BaMg3Se4 (space group Pm-3m) was studied in r²SCAN, where its energy of formation equals -1.37 eV/atom.

GeSn9 (space group R3m) (+3% biaxial strain in the (0001) plane, other dimensions held) was studied in HISS, where its computed band gap equals 0.00 eV.

Within vdW-DF2, BiCsLi4RbSb (space group Pmm2) (P = 8 GPa) is found to have a volume of 24.9 Å³/atom.

CuMoTi2 (space group P4/mmm) was studied in r²SCAN, where its density of states within about 0.2 eV of the Fermi level equals 0.943 states/eV per atom and its mean Fermi velocity equals 3.307 10⁵ m/s.

Within GGA-PBEsol, HfZrCO (space group R3m) is found to have a resistivity times mean free path, ρλ (in the basal plane) of 39.42 10⁻¹⁶ Ω m², a resistivity times mean free path, ρλ (along c) of 79.15 10⁻¹⁶ Ω m², a Poisson's ratio (Hill average) of 0.256, a longitudinal speed of sound in a polycrystal of 6.172 km/s, a transverse speed of sound in a polycrystal of 3.537 km/s and an elastic Debye temperature of 506.7 K.

α-B (space group R-3m) was studied in LDA, where its volume equals 7.0 Å³/atom. When it is measured, the volume is 7.32 Å³/atom (diffraction).

MoRh6Sn (space group P4/mmm) was studied in r²SCAN, where its density of states within about 0.2 eV of the Fermi level equals 0.634 states/eV per atom.

CsLiS2 (space group Imm2) was studied in GAM, where its mean electron mass equals 0.65 m_e.

Fe2PtPd (space group P4/mmm) was studied in r2SCAN+rVV10 (remark: doubtful: it includes the strain energy of another functional's geometry), where its energy of formation equals -0.24 eV/atom.

Y3AlC (space group Pm-3m) was studied in AM05, where its computed band gap equals 0.00 eV.

Within HSE, HfRu2Sb2Zr (space group P-4m2) (uniaxial [110] strain of +1.2%) is found to have a computed band gap of 0.00 eV.

AsPtSr (space group P-6m2) was studied in WC, where its density of states within about 0.2 eV of the Fermi level equals 0.495 states/eV per atom and its mean Fermi velocity equals 5.852 10⁵ m/s.

Al2As4BGa (space group Pmm2) was studied in GW (G₀W₀@r2SCAN), where its computed band gap equals 1.43 eV.

AgBaPdZn (space group R3m) was studied in r2SCAN-L, where its energy of formation equals -0.42 eV/atom.

H6Rb2Si (space group Fm-3m) (using the Cs2SiH6 cell parameters) was studied in LDA (remark: without LO-TO splitting), where its top optical phonon equals 1710 cm-1. In experiments on unstrained H6Rb2Si (Fm-3m), the highest zone-centre phonon is 1742 cm⁻¹ (powder, Raman).

Within r2SCAN+D3(BJ)-ATM, CaO6SrTi2 (space group R3) is found to have a mean electronic relative permittivity of 4.351, a long-wavelength refractive index (mean over directions) of 2.086 and a birefringence (extraordinary less ordinary index) of -0.216.